Calculated properties

Compound; Symmetry; Case; expt.; Functional; Remark; Result
ZrSnSe4; -; sheet, uniaxially strained in-plane by +4.8%, normal to a shortest lattice vector; -; LDA; -; theoretical bandgap 0.00 eV
MgZn2S2Se; P3m1, #156; (0001) plane strained biaxially by -1.5%; -; vdW-DF-C09; -; mean atomic volume 21.6 Å^3/atom
Cs2SBr3I3; R3m, #160; -; -; SevenNet-l3i5 (machine-learned potential); -; "Voigt–Reuss–Hill shear modulus 2.70 GPa; Young's modulus (Voigt–Reuss–Hill average) 7.35 GPa; elastic stiffness coefficient c11 12.14 GPa; elastic stiffness coefficient c12 6.97 GPa; elastic stiffness coefficient c13 6.85 GPa; elastic stiffness coefficient c33 14.63 GPa"
As2SeS2; -; sheet, in-plane strain: -2%, biaxial; -; HSE06; -; theoretical bandgap 2.83 eV
vanadium(IV) selenide (VSe2); P-3m1, #164; -; a = 3.35, c = 6.12 Å (1T); PBE+D3(BJ); not the ground state; "mass density 6.149 g/cm³; average nearest-neighbor distance ⟨d_NN⟩ 2.471 angstrom; lattice parameter a 3.300 angstrom; cell length c 5.980 angstrom; average V-site bond length (6 nearest neighbors) 2.471 angstrom"
Cd3Hg3Zn2Se8; Cmm2, #35; -; -; r²SCAN; -; mean atomic volume 27.4 Å^3/atom
FeCoB2; Pmc2_1, #26; uniaxial strain ∥ [001]: +0.8%; -; PBE; -; "D(E) averaged from about 0.2 eV below to about 0.2 eV above E_F 0.545 states/eV per atom; electron spin polarization in an energy window around E_F -60.07 %; maximum local spin moment 1.158 Bohr magnetons; E(ε) − E(0) 0.340 meV/atom; tension-positive uniaxial stress 1.878 GPa"
α-cristobalite silicon dioxide; P4_12_12, #92; (001)-plane biaxial strain: +3.6%, cell clamped out of plane; -; BKS (force field); -; "E(ε) − E(0) 7.538 meV/atom; average in-plane stress (tensile positive) 2.344 GPa"
rutile GeO2; P42/mnm; -1.2% biaxial strain in the (001) plane; -; PBEsol; -; "E(ε) − E(0) 3.396 meV/atom; average in-plane stress (tensile positive) -4.651 GPa"
Pb2Hg3S4Se; Imm2; -; -; PBEsol; -; mean atomic volume 29.5 Å^3/atom
InY4AlN6; P3m1, #156; -; -; PET-OMat-S (machine-learned potential); without LO-TO splitting; highest optical phonon frequency at Γ 724 1/cm
spinel MnTi2O4; -; uniaxial strain ∥ [001]: +2%; -; PBEsol; -; magnetization M 0.53 Bohr magnetons per atom
CoF2; P42/mnm; -0.8% biaxial strain in the (001) plane; -; PBEsol; without LO-TO splitting; highest optical phonon frequency at Γ 476 1/cm
Au2BiSbTe4; Cc, #9; -; -; PBE; -; "mass density 8.201 g/cm³; average nearest-neighbor distance ⟨d_NN⟩ 2.789 angstrom; lattice parameter a 14.67 angstrom; lattice parameter b 4.690 angstrom; cell length c 14.68 angstrom; interaxial angle β in the conventional cell 97.83 deg"
GeBi2Te4; -; sheet, in-plane strain: +2%, biaxial; -; PBE; doubtful; electron affinity 5.25 eV
SnZrF6; -; sheet, in-plane strain: +1%, biaxial; -; PBE; -; "average nearest-neighbor distance ⟨d_NN⟩ 2.082 angstrom; height difference Δz between the highest and lowest atoms 4.378 angstrom; smallest first-neighbour distance of zirconium 2.051 angstrom; largest Zr–ligand distance in the first coordination shell 2.266 angstrom"
CdMnSSe; Cm, #8; -; -; PET-OMat-S (machine-learned potential); doubtful; formation energy per atom -0.54 eV/atom
Sr2TiNbO6; P4/mmm, #123; (001) plane strained biaxially by +0.5%; -; PBEsol; -; perpendicular strain ε_⊥ along the (001) normal -0.265 %
IrCuAl6; P-6m2, #187; at 6 GPa; -; r²SCAN; -; D(E) averaged from about 0.2 eV below to about 0.2 eV above E_F 0.290 states/eV per atom
MgCoO2; R-3m; -; -; MACE-MPA-0 (machine-learned potential); -; compression modulus 154 GPa
CoPb3S4; Cmmm, #65; -; -; PBE; not the ground state; magnetization M 0.35 Bohr magnetons per atom
SnSi3C4; P-43m, #215; (111) plane strained biaxially by +1%; -; GW (G₀W₀@PBE); -; theoretical direct band gap 2.386 eV
WMo2VTe8; Pm, #6; (001) plane strained biaxially by +2.4%; -; PBE+D3(BJ); -; "D(E) averaged from about 0.4 eV below to about 0.4 eV above E_F 0.391 states/eV per atom; E(ε) − E(0) 13.19 meV/atom; average in-plane stress (tensile positive) 3.646 GPa"
AgPdSi2; Cmcm, #63; -; -; PET-OMat-S (machine-learned potential); without LO-TO splitting; highest optical phonon frequency at Γ 417 1/cm
NbWS4; -; sheet, +2% uniaxial strain in its plane, at right angles to a shortest lattice vector; -; LDA; -; D(E) averaged from about 0.2 eV below to about 0.2 eV above E_F 0.453 states/eV per atom
AuZnAl; F-43m, #216; -; -; SevenNet-l3i5 (machine-learned potential); -; "polycrystalline longitudinal sound velocity 3.372 km s⁻¹; transverse elastic wave velocity in the polycrystal 0.995 km s⁻¹; Debye characteristic temperature from elastic data 126.8 K"
PbSi5C3Ge3; P3m1, #156; -; -; PET-OMat-S (machine-learned potential); without LO-TO splitting; highest optical phonon frequency at Γ 762 1/cm
Sr3Zr2SnO9; P4/mmm, #123; at 3 GPa; -; PET-OMat-S (machine-learned potential); -; mean atomic volume 14.1 Å^3/atom
platinum ditelluride (PtTe2); P-3m1, #164; uniaxial strain ∥ [0001]: +3%; -; LDA+SOC; -; "D(E) averaged from about 0.2 eV below to about 0.2 eV above E_F 0.470 states/eV per atom; mean magnitude of the group velocity on the Fermi surface 5.169 10⁵ m/s"
PbSnSSe; Amm2; at 6 GPa; -; r²SCAN; -; mean atomic volume 23.9 Å^3/atom
β-iron monoboride; Pnma, #62; -; ordered moment = 1.1 μB (for Fe, 4 K, magnetisation); LDA; -; "D(E) averaged from about 0.2 eV below to about 0.2 eV above E_F 0.766 states/eV per atom; electron spin polarization in an energy window around E_F -75.06 %; maximum local spin moment 1.204 Bohr magnetons"
Mn3Ru4AgO12; Im-3, #204; -; -; r²SCAN; -; magnetization M 0.90 Bohr magnetons per atom